* WMoS₂Se₂ (Pm), under biaxial strain of -1% in the (001) plane: DFT-HSE06 calculated band gap 1.24 eV; vs measured: WMoS2Se2 (alloy, P63/mmc): optical gap 1.74 eV (nanostructure, UV-Vis absorbance)